First-principles data

* NbW3Mo [Fmm2], uniaxial strain ε = +1% along [010]: DFT-r2SCAN cell volume per atom 16 Å³ per atom
* NiAs-type beryllium telluride [P63/mmc], pressurized to 20 GPa: DFT-r2SCAN cell volume per atom 16 Å³ per atom
* ordered Ga0.5Al0.5P0.5Sb0.5 [P2/m]: PET-OMAD-S (machine-learned potential) cell volume per atom 25 Å³ per atom
* cation-ordered rocksalt lithium orthoniobate: DFT-PBEsol cell volume per atom 9 Å³ per atom [measured: volume = 9.30 Å³/atom (295 K, diffraction)]
* Cl (chlorine) [C2/m]: r2SCAN+D3(BJ) (remark: doubtful) cell volume per atom 27 Å³ per atom [measured: Cl (Cmce): volume = 27.89 Å³/atom (55 K, diffraction)]
* HfPtAu7 [Imm2]: DFT-r2SCAN cell volume per atom 18 Å³ per atom
* PbHgZnTe3 [I4mm]: DFT-PBEsol cell volume per atom 28 Å³ per atom
* Ga2STe2 [R-3m]: vdW-DF2 cell volume per atom 29 Å³ per atom
* Sb2O3 [P63mc], at 12 GPa: CHGNet 0.3.0 (machine-learned potential) cell volume per atom 13 Å³ per atom [measured: Sb2O3 (Fd-3m) at ambient pressure: volume = 17.34 Å³/atom (diffraction)]
* TiSn3O8 [Immm], -2% (001) biaxial strain: MACE-MPA-0 (machine-learned potential) cell volume per atom 12 Å³ per atom
* K4Co7O16 [P21]: r2SCAN+rVV10 cell volume per atom 12 Å³ per atom
* CCl3F [Pnma], pressurized to 6 GPa: HSE06+D3 cell volume per atom 17 Å³ per atom
* Sn4O5 [C2/m]: DFT-PBEsol cell volume per atom 16 Å³ per atom
* Sr2FeCrSe6 [Fm-3m], at 8 GPa: MACE-MPA-0 (machine-learned potential) cell volume per atom 21 Å³ per atom
* Na2IrF6 (sodium hexafluoroiridate(IV)) [P-31m], pressurized to 7.5 GPa: PET-OMat-S (machine-learned potential) cell volume per atom 12 Å³ per atom
* ordered BaZnGe0.5Sn0.5 [P-6m2]: SevenNet-l3i5 (machine-learned potential) cell volume per atom 31 Å³ per atom
* RbKMoCl4Br2 [C2], uniaxial strain ε = +2.4% along [001]: DFT-PBEsol cell volume per atom 28 Å³ per atom
* Zr2TaVGe2 [Immm]: DFT-PBEsol cell volume per atom 17 Å³ per atom
* Mo2NiPt [Pmm2], pressurized to 2 GPa: SOGGA11 cell volume per atom 14 Å³ per atom
* V2Pt3 [Immm], pressurized to 4.5 GPa: PET-OMAD-S (machine-learned potential) cell volume per atom 14 Å³ per atom
* Sc2PtAl4Pb2 [I4/mmm]: SevenNet-0 (machine-learned potential) cell volume per atom 20 Å³ per atom
* C14H10P2 [P21/c]: r2SCAN+D3(BJ)-ATM cell volume per atom 11 Å³ per atom
* kotulskite (palladium monotelluride) [P63/mmc]: SevenNet-0 (machine-learned potential) cell volume per atom 22 Å³ per atom [measured: volume = 21.17 Å³/atom (diffraction)]
* V2Pd [Fmmm]: PET-OMAD-S (machine-learned potential) cell volume per atom 13 Å³ per atom